Simulation summary

LiSnS2 (space group R-3m); r2SCAN+rVV10; bulk modulus B_0 54 GPa
Mg3NiO4 (space group Pm-3m); r2SCAN meta-GGA; net spin moment 0.00 Bohr magnetons per atom
AlGeTe (space group R-3m); r2SCAN meta-GGA; E_form -0.35 eV atom⁻¹
Ni2SiO4 (space group Fd-3m), temperature: 300, mass of: Si, mass: 72.6; Boltzmann equation in the hybrid HSE06, with Si's mass set to 72.6 (remark: without scattering by spins); direction-averaged lattice thermal conductivity κ_lat at 300 K from the HSE06 phonon BTE with one element's atomic mass altered 27.52 W/m-K; κ_L along the highest-κ_L direction with one element's mass modified (BTE, HSE06, 300 K) 27.52 W/m-K; HSE06 Boltzmann-transport lattice thermal conductivity κ_l along the poorest-conducting direction at 300 K after mass substitution on one element 27.52 W/m-K; phonon thermal conductivity anisotropy (highest/lowest direction) at 300 K from the Boltzmann equation in HSE06, with mass substitution on one element 1.00; directionally averaged lattice thermal conductivity of the isotopically pure crystal at 300 K from the Boltzmann transport equation using HSE06, with an altered atomic mass for one element 28.10 W/m-K; a-axis lattice thermal conductivity at 300 K (BTE, HSE06, atomic mass of one element modified) 27.52 W/m-K
Mn5O8 (space group C2/m); Boltzmann equation in r2SCAN+U; off-diagonal share of the phonon thermal conductivity at 300 K in an r2SCAN+U BTE calculation 2.39 %; mean relative phonon linewidth at 300 K (BTE, r2SCAN+U) 1.02 %
HfAu (space group P4/mmm), (101) facet; r2SCAN meta-GGA; γ_surf 1.51 J/m²
BaTaSe3 (space group P63/mmc); G0W0 from r2SCAN; G0W0 quasiparticle lifetime of electrons 2 eV above the Fermi level 4.3 fs; inelastic mean free path (IMFP) of 2 eV electrons from G₀W₀ 1.4 nm; inelastic mean free path (IMFP) of 5 eV electrons from G₀W₀ 1.0 nm; τ_h at 2 eV (G₀W₀) 5.1 fs; G0W0 hole inelastic mean free path at 2 eV 1.9 nm
InSiS3 (space group P-31m), temperature: 300, mass of: Si, mass: 72.6; Boltzmann equation in r2SCAN+rVV10, with Si's mass set to 72.6; average lattice thermal conductivity at 300 K (BTE, r2SCAN) with the atomic mass of one element changed 5.67 W/m-K; phonon thermal conductivity κ_ph in the highest-κ direction at 300 K, from the Boltzmann equation with r2SCAN and a modified mass for one element 7.56 W/m-K; minimum over directions of the lattice thermal conductivity κ_l at 300 K from r2SCAN Boltzmann transport with mass substitution on one element 1.90 W/m-K; κ_L,max/κ_L,min at 300 K (r²SCAN, BTE, mass of one element modified) 3.98; direction-averaged κ_L at 300 K without isotope scattering (r2SCAN phonon BTE, modified atomic mass for one element) 5.69 W/m-K; mean fractional linewidth ⟨Γ/ω⟩ at T = 300 K from the phonon BTE (r2SCAN, one element assigned a different mass) 2.06 %
Sc6AsS3 (space group C2/m), (131) surface; r2SCAN meta-GGA; work function φ 3.18 eV
Rh2TeO6 (space group Pnnm), (103) surface; r2SCAN+U; γ_surf 1.44 J/m²
LaCoN3 (space group C2/m); AMSET without the carriers' screening of phonons (r2SCAN's bands fitted to HSE06's, with spin-orbit coupling); polar optical phonon (POP) fraction of intrinsic electron scattering at 900 K 96 %; best-to-worst-axis S²σ ratio at 900 K from AMSET, at the electron concentration that maximizes the best-axis S²σ 2.1; n-type PF_max at 900 K (AMSET, best axis) 16.4 μW/(cm K²); n-type electrical conductivity from AMSET at a carrier density of 10¹⁹ cm⁻³ and T = 900 K 6 S/cm; μ_e (n = 10¹⁹ cm⁻³, 900 K, AMSET) 4 cm² V⁻¹ s⁻¹
SrTi2O5 (space group Pmmn); r2SCAN meta-GGA; maximum directional lattice thermal conductivity at 300 K from the Boltzmann transport equation with r2SCAN 10.96 W/m-K
Ac2O3 (space group P-3m1), temperature: 300; Boltzmann equation in PET-MAD, on a structure that the potential relaxed and DFT didn't; average phonon thermal conductivity at 300 K from Boltzmann transport with an ML potential 5.87 W/m-K; phonon thermal conductivity in the direction of highest conductivity at 300 K from Boltzmann transport calculations with an ML potential 6.52 W/m-K; smallest principal value of the MLIP-based BTE lattice thermal conductivity tensor at 300 K 4.57 W/m-K; κ_ph anisotropy ratio (max/min, 300 K, MLFF + BTE) 1.43; average isotopically pure lattice thermal conductivity at 300 K (BTE, machine-learning potential) 5.88 W/m-K; MLIP-BTE average phonon linewidth normalized by frequency at 300 K 2.23 %
In5Bi3 (space group I4/mcm); r2SCAN+rVV10, for the best-conducting or the mean polarisation; lowest plasmon energy for the electric field along the most conductive direction or averaged over directions 12.81 eV
Rb2SeO4 (space group Pnma); r2SCAN meta-GGA; volume per atom 18.9 Å^3/atom [experiment: volume 19.18 Å³/atom (diffraction)]
Lu4Hf3O12 (space group P-1); r2SCAN meta-GGA; bulk modulus B_0 182 GPa
K3Bi2(BO3)3 (space group P21/c); r2SCANh; calculated electronic band gap 4.37 eV
LiTi2O4 spinel; r2SCAN meta-GGA; E_form -3.10 eV atom⁻¹
Sr3Zn4 (space group Immm); r2SCAN meta-GGA; net spin moment 0.00 Bohr magnetons per atom
Fe6CoSi (space group R-3m); r2SCAN meta-GGA; E_form -0.16 eV atom⁻¹
Sn3SbTe2 (space group Immm); r2SCAN+rVV10; modulus of rigidity 25 GPa; Young's modulus E 65 GPa
ordered Ga1.5Al0.5O3 (space group P-1); r2SCAN meta-GGA; r2SCAN phonon thermal conductivity in the a direction at 300 K from Boltzmann transport theory 17.35 W/m-K; lattice thermal cond. κ_latt ∥ b (T = 300 K, r2SCAN, Boltzmann eq.) 13.86 W/m-K; c-axis lattice thermal conductivity at 300 K from the Boltzmann transport equation with r2SCAN 16.81 W/m-K; Λ_50 at 300 K (phonon BTE, r2SCAN) 100.6 nm; isotope-pure κ_ph at T = 300 K, averaged over directions (BTE, r2SCAN) 15.87 W/m-K; relative weight of four-phonon processes in the scattering of heat-conducting phonons at 300 K (r2SCAN Boltzmann transport) 3.5 %
Si5O(PO4)6 (space group R-3), (10-14) surface; r2SCAN+rVV10 (remark: perhaps lowered by a distortion); γ_surf 1.65 J/m²
Lu2ZrN2 (space group Immm); the bands' velocities (r2SCAN, with PBEsol's spin-orbit correction); plasma energy ħω_p calculated with r2SCAN, including any SOC shift 4.15 eV
LaBi (space group Fm-3m); r2SCAN meta-GGA; E_form -1.31 eV atom⁻¹ [experiment: formation enthalpy -53 kcal/mol (NaCl type)]
Sc5In2O2 (space group Imma), (001) facet; r2SCAN meta-GGA; work function φ 3.47 eV
Li2CuSn2 (space group I41/amd), (102) facet; r2SCAN+rVV10; γ_surf 0.97 J/m²
Tb2Te3 (space group Fddd); r2SCAN meta-GGA; ρ_calc 6.54 g/cm^3; E_compound − E_competing phases -82 meV atom⁻¹
ordered MgSe0.8S0.2 (space group Immm); Boltzmann equation in r2SCAN; fractional contribution of intermode tunnelling to κ_ph at T = 300 K from the phonon Boltzmann equation in r2SCAN 6.35 %; max-to-min anisotropy ratio of the phonon thermal conductivity at 300 K from r²SCAN BTE calculations 1.23; lowest directional κ_L at 300 K (r2SCAN, phonon BTE) 5.13 W/m-K; average frequency-normalised phonon linewidth at 300 K (Boltzmann transport, r2SCAN) 3.23 %; Tr(κ_L)/3 (r2SCAN, T = 300 K) 5.69 W/m-K
SrCdTl (space group C2/m); r2SCAN meta-GGA; r2SCAN plasma frequency 3.39 eV; r2SCAN square-wire resistivity ρ (w = 8 nm, T = 300 K) 59.8 μΩ-cm; electrical resistivity due to phonon scattering at 77 K, calculated with Ziman's formula and the r2SCAN functional 9.59 μΩ-cm; Drude scattering time τ at 300 K 10.11 fs; r2SCAN phonon-limited TCR at 300 K 0.339 % per K; resistivity anisotropy ρ_max/ρ_min (r2SCAN) 1.50
Ag2CdSiTe3S (space group Cm); r2SCAN+rVV10; net spin moment 0.00 Bohr magnetons per atom
Ca2Au7Al3 (space group P2/m); r2SCAN meta-GGA; r2SCAN square-wire resistivity ρ (w = 8 nm, T = 300 K) 30.8 μΩ-cm